First-principles data

Calculations on orthorhombic trithallium lead pentabromide with r²SCAN+rVV10 yield a volume of 32 Å³/atom. When it is measured, the volume is 33.08 Å³/atom (diffraction). With r²SCAN+rVV10, we obtain for ordered InSb<sub>0.5</sub>P<sub>0.5</sub> (I-42d) an electron mass (in the ab plane) of 0.047 m_e and an electron mass (along c) of 0.042 m_e. Calculations on ordered In<sub>0.25</sub>Al<sub>0.75</sub>As (P-43m) with r²SCAN yield a bulk over shear modulus of 1.78, a longitudinal sound speed of 5.40 km/s, a transverse sound speed of 3.06 km/s, a mean sound speed of 3.41 km/s, a Debye temperature of 351 K and a minimum lattice thermal conductivity of 0.77 W/(m K). Calculations on PuLiRbO<sub>3</sub> (P2<sub>1</sub>/m) with r²SCAN+U yield a site moments (Pu) of 3.50 μB. Calculations on In<sub>2</sub>Ba<sub>3</sub>O<sub>4</sub>S<sub>2</sub> (I4/mmm) with r²SCAN yield a shear modulus of 35.8 GPa, a Young's modulus of 92.6 GPa, a Poisson ratio of 0.29, a density of 5.77 g/cm³, a hydrostatic bulk modulus of 70.7 GPa and a universal anisotropy index of 2.0. Calculations on ordered WMnFeGa<sub>0.5</sub>Al<sub>0.5</sub> (P-4m2) with r²SCAN yield an elastic constant (C11) of 328 GPa, an elastic constant (C12) of 53.9 GPa, an elastic constant (C13) of 120 GPa, an elastic constant (C33) of 234 GPa, an elastic constant (C44) of 139 GPa and an elastic constant (C66) of 64.5 GPa. Calculations on GaRu<sub>4</sub>Zr<sub>5</sub> (P4/mmm) with r²SCAN yield a mean Bader basin volume (Zr) of 13.7 Å³, a mean Bader basin volume (Ru) of 21.6 Å³ and a mean Bader basin volume (Ga) of 21.1 Å³. Calculations on PdCo<sub>2</sub>K<sub>2</sub>O<sub>6</sub> (C2/m) with r²SCAN+U yield a magnetic moment of 0.0 μB/atom.